First-principles data

Calculations on Pd2Si [Fm-3m] ((001) in-plane biaxial strain of +1.5%, no out-of-plane cell relaxation) with LDA yield an electronic density of states near the Fermi level (within about 0.2 eV) of 0.564 states/eV per atom and an average electron speed at the Fermi level of 5.723 10⁵ m/s.
Calculations on CuO [P42/mmc] (at 4 gigapascals) with PBE yield a volume of 11.0 A^3/atom. In the lab, CuO (C2/c) at ambient pressure shows a volume of 9.85 Å³/atom (diffraction).